* Mg2Zr2Ga in I4/mmm, No. 139: r²SCAN frequency of the lowest Γ-point optical mode (negative values denote imaginary frequencies) 101.7 cm-1
* NaAgHgGeSSe3 in P1: r²SCAN electron band mass 0.14 m_0
* NiAuIn in Imma, No. 74, uniaxially strained by +1% along [010]: HSE (remark: without LO-TO splitting) maximum zone-center phonon frequency (no LO-TO splitting) 242 cm-1
* In in I4/mmm: HSE D(E) averaged from about 0.2 eV below to about 0.2 eV above EF 0.376 states/eV per atom, mean Fermi velocity ⟨vF⟩ 17.80 10⁵ m/s
* Ge2BiSbTe5 in Cm, No. 8: HSE (remark: doubtful: the gap is so narrow that the bands may be crossed or inverted) computed VBM–CBM gap 0.14 eV
* Gd2Rh6BC in Fm-3m, No. 225: GGA-PBEsol ΔEf -0.64 eV per atom
* NaAuHPS4 in P1: DD-r2SCANH computed VBM–CBM gap 4.57 eV
* CMo2 in P-3m1, No. 164: GGA-PBEsol frequency of the lowest Γ-point optical mode (negative values denote imaginary frequencies) 198.4 cm-1
* Fe3Ga in Immm, No. 71, uniaxially strained by -1% along [010]: r²SCAN frequency of the lowest Γ-point optical mode (negative values denote imaginary frequencies) 143.2 cm-1
* Sn6S3SeTe2 in C2/m, No. 12: PET-OMat-S (machine-learned potential) K0 46 GPa
* BeZnO2 in I-42d, No. 122: PBEsol on HSE06 bands+SOC orientation-averaged electron mobility at 300 K 179.4 cm² V⁻¹ s⁻¹, basal-plane component of the electron mobility tensor at 300 K 191.6 cm² V⁻¹ s⁻¹, c-axis electron mobility at 300 K 155.0 cm² V⁻¹ s⁻¹
* Mg2GeSe4 in Fd-3m, at 1.5 GPa: PBE0 computed min. direct gap 0.932 eV [expt.: Mg2GeSe4 (orthorhombic, Pnma) at ambient pressure: band gap 2.02 eV (single crystal)]
* MgScAlO4 in Imma, No. 74: r²SCAN (remark: without LO-TO splitting) maximum zone-center phonon frequency (no LO-TO splitting) 693 cm-1 [expt.: MgScAlO4 (alloy, R-3m): highest zone-centre phonon 840 cm⁻¹ (polarised Raman scattering)]
* Pd2AuCu3 in P4/mmm, No. 123: BEEF-vdW average volume per atom 14.5 Å³/atom
* NaLi2MoF6 in R-3, -3% uniaxial strain along [0001]: HSE magnetic moment 0.30 μ_B/atom
* Ga3NAs2 in P3m1, No. 156, P = 1.5 GPa: GGA-PBEsol (remark: doubtful) phonon contribution to the basal-plane electrical resistivity at 300 K 66.61 micro-ohm cm, c-axis electron-phonon resistivity at 300 K 161.4 micro-ohm cm, total EPC strength λ 0.195, electron MFP at 300 K 10.61 nm
* TaSi2 in Fddd, No. 70, +6.75% [100]/[001] shear strain: HSE computed VBM–CBM gap 0.00 eV [expt.: unstrained TaSi2 (P6222): band gap 0 eV (a metal, no gap)]
* Ti4GaC2Se in P-6m2, No. 187: SevenNet-l3i5 (machine-learned potential) average volume per atom 13.7 Å³/atom
* Ni4AgIn in Cmmm: HSE K0 154 GPa
* TaAu4 in C2/m: HISS computed VBM–CBM gap 0.00 eV
* Cs3HF2 in P-3m1, No. 164: PET-MAD-S 1.6 (machine-learned potential) (remark: without LO-TO splitting) maximum zone-center phonon frequency (no LO-TO splitting) 687 cm-1
* CdIrF6 in R-3: LDA average volume per atom 12.0 Å³/atom
* Zr2MoAu in Fm-3m, No. 225: PET-OMat-S (machine-learned potential) average volume per atom 19.2 Å³/atom
* AgAuSn in F-43m, No. 216: r²SCAN bulk resistivity at room temperature 18.5 micro-ohm cm